Simulation summary

crystal, space group, method, formation enthalpy [eV atom⁻¹], experiment
monoclinic Ni2Co3Te3O16, "Cm, No. 8", r2SCAN+U, -1.02, -
orthorhombic LaAl3, "Cmcm, No. 63", r²SCAN, -0.47, "LaAl3 (P63/mmc): formation enthalpy -176 kJ/mol (powder, direct calorimetry)"